Simulation summary

Calculations on Ba3 Pb1 S4 in Pm-3m with PBEsol yield a conduction-band effective mass of 0.21 m_0. With r²SCAN, we obtain for Hg3 Zr1 in Pm-3m a volume per atom of 22 Å^3/atom. Experiment gives it a volume of 20.79 Å³/atom (diffraction). Calculations on hexagonal lanthanum oxysulphide ((11-20) biaxial strain, ε = +1.2%) with HSE06@PBE yield a calculated direct band gap of 4.721 eV. With rev-vdW-DF2, we obtain for AlVGeN in P-6m2 (at 1.5 GPa) a lattice parameter along the a axis of 2.903 angstrom, a c-axis length of 15.89 angstrom, a calculated density of 4.713 g/cc, an avg. NN distance r_NN of 2.342 angstrom and a mean V-site bond distance (CN = 3) of 1.870 angstrom. With PBEsol, we obtain for HfTi3O8 in Pm a calculated direct band gap of 3.149 eV. Calculations on Mg2 O6 Sn1 Ti1 in P4/mmm with MACE-MPA-0 (machine-learned potential) (remark: without LO-TO splitting) yield a highest phonon wavenumber at q = 0 (without LO–TO splitting) of 843 1/cm. Calculations on Hg3 Pt2 Sn1 in R3m with PBE yield an E_form of -0.1 eV per atom. Calculations on L12 Ni3Ge (under an applied pressure of 6 GPa) with PBEsol (remark: without LO-TO splitting) yield a highest phonon wavenumber at q = 0 (without LO–TO splitting) of 315 1/cm. With PBE, we obtain for Ni3Fe in C2/m (+1% biaxial strain in the (001) plane, other dimensions held) an avg. NN distance r_NN of 2.508 angstrom, a minimum distance from Fe to its nearest neighbors of 2.515 angstrom and a distance from Fe to its farthest first-shell neighbor of 2.528 angstrom. Calculations on ordered W0.5Mo0.5Se2 in P-3m1 with rVV10 yield an elastic stiffness c33 of 55.60 GPa, an elastic stiffness c44 of 14.14 GPa and a Poisson's ratio (Voigt–Reuss–Hill average) of 0.236. Calculations on CaZnPI in R3m with PET-MAD-S 1.6+D3(BJ) (machine-learned potential) (remark: doubtful: it relaxed to a cell whose proportions differ from the given one's by over 8%) yield an elastic stiffness c44 of 1.09 GPa. Calculations on an atomically thin sheet of Sb2 Se1 Te2 (both in-plane lattice constants changed by -1.5%) with HSE06 yield a calculated E_g of 1.1 eV. With SCAN, we obtain for La1 Ni2 P2 in I4/mmm (+2% [110] uniaxial strain, lateral dimensions fixed) (remark: doubtful: it relaxed to a cell whose proportions differ from the given one's by over 8%) a DOS within ~0.2 eV of E_F of 0.582 states/eV per atom, an E(ε) − E(0) of 4.106 meV per atom and an axial stress under uniaxial loading (tensile positive) of 3.780 GPa. With PBEsol, we obtain for Al1 Co2 Mn1 in I4/mmm a DOS within ~0.4 eV of E_F of 0.828 states/eV per atom and a largest local magnetic moment (spin contribution) of 2.633 μ_B. Calculations on Cu2SnS3 in Cc (-0.8% uniaxial strain along [010]) with MACE-MPA-0 (machine-learned potential) yield an E(ε) − E(0) of 0.263 meV per atom and an axial stress under uniaxial loading (tensile positive) of -0.512 GPa. Calculations on shandite-type Rh3Pb2Se2 (under an applied pressure of 2 GPa) with SevenNet-0 (machine-learned potential) yield a volume per atom of 20 Å^3/atom.